Simulation summary

formula	symmetry	case	theory	remark	result	measured
ordered Si0.5Ge0.25Sn0.25	P3m1, trigonal	-	WC	-	density of states within about 0.2 eV of the Fermi energy 0.109 states/eV per atom	-
Al2F9In	P4/mmm, tetragonal	-	mBJ	-	average electron effective mass 0.77 m_0	-
ordered NbAs0.5P0.5	Imm2, orthorhombic	under biaxial strain of -2.25% in the (001) plane	DFT (LDA)	-	first-shell P bond distance (max.) 2.499 Å; perpendicular strain ε_⊥ along the (001) normal 2.429 %	-
Li2Zn3Te4	P-43m	-0.8% biaxial strain in the (111) plane	PET-MAD-S 1.6 (machine-learned potential)	-	average volume per atom 26.3 Å³ per atom	-
BrGeI2Rb	Cm, monoclinic	-	DFT-PBE	without LO-TO splitting	top zone-centre optical mode 187 cm^-1	-
ordered Sn0.5Ge0.5O	P4mm, tetragonal	-	mBJ	-	computed band-gap energy 0.81 eV	-
CdIn2O6Zn2	R3m, rhombohedral	+1.6% biaxial strain in (11-20), no Poisson relaxation	SevenNet-l3i5 (machine-learned potential)	-	strain-induced change in total energy 5.848 meV atom⁻¹; average in-plane stress (tensile positive) 4.037 GPa	-
Pb3Si5	Pmm2, orthorhombic	uniaxially strained by -1% along [100]	MACE-MPA-0 (machine-learned potential)	doubtful: it relaxed to a cell whose proportions differ from the given one's by over 8%	average volume per atom 27.4 Å³ per atom	-
MnS2	Pa-3, cubic	(001)-layered antiferromagnetic order	DFT (LDA)	-	total magnetic moment per atom 0.00 μ_B/atom	-
B3Co4	C2/c, monoclinic	-	rev-vdW-DF2	-	spin polarization around the Fermi energy -13.68 %; maximum spin magnetic moment on a single atom 0.184 Bohr magnetons	-
Rh2Si2Th	I4/mmm, tetragonal	-	DFT-PBEsol	-	lowest zone-center optical phonon frequency (negative if imaginary) 118.3 cm^-1	-
CuH12N2O6Sn	P-1, triclinic	-	vdW-DF-C09	-	total magnetic moment per atom 0.05 μ_B/atom	-
ordered Mg0.5Zn0.5O	R3m, rhombohedral	under biaxial strain of +0.5% in the (0001) plane	WC	-	average volume per atom 12.0 Å³ per atom	-
MoS5SeW2	-	two-dimensional crystal, uniaxial ε = -1% along the shortest lattice translation	DFT-PBEsol	doubtful	electron affinity χ 4.00 eV	-
TiPd3	Pm-3m	on the lattice of TiRh3	DFT-PBEsol	doubtful	density of states within about 0.2 eV of the Fermi energy 0.297 states/eV per atom	-
Hf3TiAl2C2	P-6m2	-	DFT-r2SCAN	-	density of states within about 0.4 eV of the Fermi energy 0.310 states/eV per atom; configurational energy (P3m1 ordering taken as zero) 0.036 meV atom⁻¹	-
MoReS2Se2	P3m1, trigonal	at 1.5 GPa	optB88-vdW	-	computed band-gap energy 0.00 eV	-
ordered Ge0.25Si0.75	P-4m2, tetragonal	under biaxial strain of +2.4% in the (100) plane	Tersoff (force field)	without LO-TO splitting	top zone-centre optical mode 503 cm^-1	Ge0.25Si0.75 (diamond-type random alloy, Fd-3m): highest zone-centre phonon = 502 cm⁻¹ (film, 300 K, Raman scattering)
AsO6Pb2V	P4/mmm, tetragonal	-	DFT-PBE	-	DOS(E_F) 0.237 states/eV per atom; spin polarization around the Fermi energy 65.93 %; maximum spin magnetic moment on a single atom 1.080 Bohr magnetons	-
MoTi	C2/m, monoclinic	uniaxially strained by +0.75% along [001]	DFT (LDA)	-	density of states within about 0.2 eV of the Fermi energy 1.358 states/eV per atom; strain-induced change in total energy 0.278 meV atom⁻¹; uniaxial normal stress (compression negative) 1.219 GPa	-
Fe8Hf3Ta	P3m1, trigonal	-	DFT-PBE	-	E_form -0.29 eV per atom	-
Al2AsGa4P5	Cm, monoclinic	under biaxial strain of -2% in the (001) plane	GFN1-xTB (tight binding)	-	strain-induced change in total energy 6.935 meV atom⁻¹; average in-plane stress (tensile positive) -2.606 GPa	-
BiGeSbTe4	-	two-dimensional crystal, ε_yy = +2%, other strain components zero, y in-plane and ⊥ shortest lattice vector	DFT-PBE	doubtful	electron affinity χ 5.05 eV	-
Co3Pt2Si10	C2/m, monoclinic	-	MACE-MPA-0 (machine-learned potential)	-	arithmetic mean of the Voigt and Reuss shear moduli 46.61 GPa; polycrystalline Young's modulus (Hill) 128.1 GPa; elastic constant C11 233.0 GPa; elastic constant C12 126.8 GPa; elastic constant C13 139.1 GPa; elastic constant C33 256.4 GPa	-